First-principles data

LDA run on TeI4 in P-1 finished: calculated largest energy gap near the Fermi level = 0.898 eV, calculated energy gap between occupied and unoccupied states = 0.898 eV
mBEEF run on CuMoO4-III in P-1, hydrogen on the oxygen site (H_O) (next to 1 Cu and 2 Mo), 12.5% H (remark: not the ground state) finished: calculated largest energy gap near the Fermi level = 0.466 eV, calculated energy gap between occupied and unoccupied states = 0.043 eV
HSE06 run on Mg2ZnS3 in Cc, Cu substituting for Zn, 1 in 6 finished: calculated largest energy gap near the Fermi level = 2.378 eV, calculated energy gap between occupied and unoccupied states = 1.471 eV, M_tot per cell = 1 Bohr magnetons, largest atomic spin magnetic moment = 0.591 Bohr magnetons
HSE06 run on Sc5In3N8 in R3m, Al substituting for In (site 1 of 3), 1 in 9 (remark: doubtful: the cell isn't fully relaxed) finished: calculated largest energy gap near the Fermi level = 1.836 eV, calculated energy gap between occupied and unoccupied states = 1.836 eV
HSE06 run on Li2SrSe2 in P-3m1, neutral missing strontium atom (V_Sr), 30-atom cell finished: calculated largest energy gap near the Fermi level = 3.516 eV, calculated energy gap between occupied and unoccupied states = 0.000 eV
PBEsol run on Ba2LuBiO6 in R-3, Sn substituting for Bi, 1 in 4 (remark: doubtful: two programs disagree under PBEsol) finished: calculated largest energy gap near the Fermi level = 1.726 eV
evGW0@r2SCAN run on Mg3Cd3Zn2O8 in C2/m, neutral O vacancy (site 3 of 4), 32-atom cell finished: calculated largest energy gap near the Fermi level = 2.008 eV, calculated energy gap between occupied and unoccupied states = 2.008 eV
PBEsol run on InGa2P3 in Pm, tellurium on the phosphorus site (Te_P) (site 6 of 6), 1 in 12 finished: calculated largest energy gap near the Fermi level = 0.817 eV, calculated energy gap between occupied and unoccupied states = 0.000 eV
DD-RSH-CAM run on delafossite CuGaO2 finished: calculated largest energy gap near the Fermi level = 3.075 eV, calculated energy gap between occupied and unoccupied states = 3.075 eV [expt.: band gap = 2.55 eV (powder, optical absorption)]
LC-ωPBE run on Cd3ZnO4 in Pmn21, P substituting for O (site 2 of 3), 1 in 16 finished: calculated largest energy gap near the Fermi level = 5.789 eV, calculated energy gap between occupied and unoccupied states = 5.789 eV, M_tot per cell = 1 Bohr magnetons, largest atomic spin magnetic moment = 0.407 Bohr magnetons [expt.: undoped Cd3ZnO4 (alloy, Fm-3m): optical gap = 2.8 eV]
HSE06 run on ordered PbS0.125Se0.875 in Pmmm, neutral sulfur-on-selenium antisite (S_Se) (site 3 of 4), 32-atom cell finished: calculated largest energy gap near the Fermi level = 0.790 eV, calculated energy gap between occupied and unoccupied states = 0.790 eV
HSE06 run on Ir3Si7 in Im-3m, neutral Si vacancy (next to 4 Ir), 40-atom cell finished: calculated largest energy gap near the Fermi level = 0.291 eV, calculated energy gap between occupied and unoccupied states = 0.000 eV